Simulation summary

According to r2SCAN, the (010) surface of Ga2AlAs3 (Imm2) (6.0 Å film) has a calculated smallest direct gap of 1.004 eV.
At the PW91 level, the (0001) surface of ScHf3 (P63/mmc) (10.1 Å film) shows a work function of 4.2 eV.
At the r2SCAN level, the (101) surface of C16 Zr2Ni (I4/mcm) (8.2 Å film) (remark: doubtful: it includes the strain energy of another functional's geometry) shows a surface energy of 1.9 J/m2.
At the vdW-DF-C09 level, an isolated sheet of alpha-SnO (4 layers) shows a calculated band gap of 0.3 eV. In experiments on SnO (P4/nmm), the optical gap is 4.2 eV (nanostructure, 1 layer, electron energy-loss onset).
At the PBEsol level, the (110) surface of Fe3NiB2 (Fmm2) (7.2 Å film) shows a work function of 4.5 eV.
At the HSE06@PBE level, a substitutional fluorine impurity at the oxygen site in monoclinic NaOH (under +0.75% of biaxial strain in the (010) plane, 25% F) (remark: doubtful) shows a calculated widest gap near the Fermi level of 2.359 eV.
At the PBE level, FeB-type MnB(001) (Pnma) (6.2 Å film) shows a density of states within about 0.2 eV of the Fermi level of 0.730 states/eV per atom, a spin polarisation near the Fermi level of 22.38 % and a largest spin moment on one atom of 2.519 μB.
At the PBEsol level, the (110) surface of WGeSi (I4mm) (4.6 Å film) shows a density of states within about 0.2 eV of the Fermi level of 0.897 states/eV per atom.
According to PBEsol, the (11-20) surface of Li2NbBiO6 (R-3) (7.9 Å film) (remark: doubtful: it includes the strain energy of another functional's geometry) has a surface energy of 1.1 J/m2.
At the PBE level, Au1 Ge2 Zn1(010) (Pmn2$_{1}$) (13.0 Å film) shows a mean distance to the nearest neighbour of 2.645 Å, a distance between the film's outermost nuclei of 11.58 Å and a shortest distance between two atoms of 2.592 Å.
According to PBEsol+D3(BJ), AgAl (P2/m) has a density of states within about 0.2 eV of the Fermi level of 0.335 states/eV per atom.
At the MACE-MPA-0 (machine-learned potential) level, B1 Ga1 P2(100) (P-4m2) (15.8 Å film) shows a surface energy of 0.7 J/m2.